First-principles data

1T-RhTe2 (P-3m1) was studied in vdW-DF-cx, where its mean atomic volume equals 23.6 Å³/atom. As measured, RhTe2 (Pa-3) has a volume of 22.27 Å³/atom (diffraction). Within r²SCAN, the (101) surface plane of Ga7ScAg16B8Se32 (I-4) is found to have a surface energy σ of 0.28 J/m^2. Within r²SCAN+rVV10, Sr3B2S6 (C2/c) is found to have a density ρ of 3.13 g cm⁻³, a formation energy ΔE_cp relative to the most competing phases of -10 meV per atom and an E_coh of 4.98 eV/atom. Within HSE06, LiAlSi (F-43m) is found to have a calculated band gap E_g of 0.47 eV. Within r²SCAN, thorium zirconium germanide (Th2Zr3Ge4) (P21/c) is found to have a mean atomic volume of 22.0 Å³/atom. Within r²SCAN+rVV10, PtBi7Sb24S48 (P1) (remark: the magnetic order is undecided) is found to have a maximum local moment m_max of 0.33 Bohr magnetons, a magnetisation μ_0M of 0.01 T and an energy change from FM to the most stable non-FM ordering of 0.0 meV per magnetic atom. Within rev-vdW-DF2, ZnRe2O8 (P-3m1) is found to have a sliding energy barrier of 12.94 meV Å⁻² and a barrier height for layer gliding (at the higher-barrier gap where there are two) of 12.94 meV Å⁻². Within HSE06, Ac3AlS6 (Cmc21) is found to have a calculated minimum direct band gap of 3.35 eV.